Computed values

compound & space group & system & functional & calculated bandgap energy [eV] & lab value \\
\hline
W4S3Se5 & Pm & +2.4% shear strain between [010] and [001] & GW (G₀W₀@PBE) & 1.13 & - \\
MnFeGaAs & P21 & +2.25% biaxial strain in the (010) plane, other dimensions held & DFT-LDA & 0.00 & - \\
epsilon-indium(II) selenide & - & - & B3PW91 & 1.35 & band gap 1.31 eV (4 K, near-band-edge photoluminescence peak) \\
hexagonal Cs$_{2}$S (caesium sulphide) & P6$_{3}$/mmc & - & HSE06 hybrid DFT & 3.05 & - \\